Simulation summary

## ordered HfS0.5Se1.5 (P3m1)
TPSS results
calculated minimum direct energy gap: 1.302 eV
expt.: HfS0.5Se1.5 (alloy, P-3m1): band gap = 1.35 eV (300 K, optical absorption edge)

## SnSi5Ge6 (Cm), +1.2% strain applied along the [100] axis
GFN1-xTB (tight binding) results
calculated minimum direct energy gap: 0.515 eV

## PbBi2Te4 (lead bismuth telluride), 2D form
PBEsol+SOC results
calculated minimum direct energy gap: 0.509 eV

## Mo3WS8 (Imm2)
GFN1-xTB (tight binding) results
remark: doubtful: it relaxed to a cell whose proportions differ from the given one's by over 8%
calculated minimum direct energy gap: 1.247 eV

## ReNbS3Se, 2D form
GGA-PBE results
calculated minimum direct energy gap: 1.377 eV

## SnSSe, 2D form
GGA-PBEsol results
remark: doubtful: the gap is so narrow that the bands may be crossed or inverted
calculated minimum direct energy gap: 0.133 eV

## Ge3SSeTe (I4mm)
HSE06@PBE results
calculated minimum direct energy gap: 0.604 eV

## Sc2GaAlN4 (scandium gallium aluminum nitride) (P3m1), +1.6% (0001) biaxial strain, out-of-plane dimension fixed
GGA-PBE results
calculated minimum direct energy gap: 2.524 eV

## LaYAl2O6 (P-3m1)
HSE06@PBE results
calculated minimum direct energy gap: 5.457 eV

## HfGe3Si2N8 (Pm)
LDA results
calculated minimum direct energy gap: 2.441 eV

## K2NaBiF6 (potassium sodium bismuth fluoride) (P4/mmm), at 3 GPa
HSE06@PBE results
calculated minimum direct energy gap: 4.384 eV

## BaBPF10 (P-62m)
PBE0@PBE results
calculated minimum direct energy gap: 10.50 eV

## Sn2ZnO3 (tin zinc oxide) (C2/m)
LDA results
calculated minimum direct energy gap: 1.704 eV

## In2Ga3Al3N8 (Pm)
PBEsol+D3(BJ) results
calculated minimum direct energy gap: 1.071 eV

## GeSi3C4 (P3m1), -1% biaxial strain in the (0001) plane
GGA-PBE results
calculated minimum direct energy gap: 3.365 eV

## ordered MgS0.5Se0.5 (R-3m)
vdW-DF results
calculated minimum direct energy gap: 2.675 eV

## ordered RbBr0.5I0.5 (P4/mmm)
HSE06 results
calculated minimum direct energy gap: 5.021 eV

## BiSbTe3 (R3m), +1.5% strain applied along the [11-20] axis
LDA results
remark: doubtful: the gap is so narrow that the bands may be crossed or inverted
calculated minimum direct energy gap: 0.044 eV

## smithsonite (ZnCO3) (R-3c), ε_biax = +3% in the (10-10) plane
HSE06@PBE results
calculated minimum direct energy gap: 6.264 eV

## ScAlN2 (P3m1)
PBE0 results
calculated minimum direct energy gap: 5.424 eV

## Pt3TeSSe4, 2D form, uniaxially strained by +1.6% along a shortest lattice vector
HSE06@PBE results
calculated minimum direct energy gap: 1.744 eV

## orthorhombic perovskite ScLaO3
r2SCAN+rVV10 results
calculated minimum direct energy gap: 4.495 eV
expt.: band gap = 6.0 eV (onset of optical conductivity)

## PtS2, sheet, on the lattice of PtSe2
HSE06 results
calculated minimum direct energy gap: 2.233 eV

## MgZnAl4O8 (magnesium zinc aluminum oxide) (F-43m), -3% strain applied along the [001] axis
PBE0@PBE results
calculated minimum direct energy gap: 6.946 eV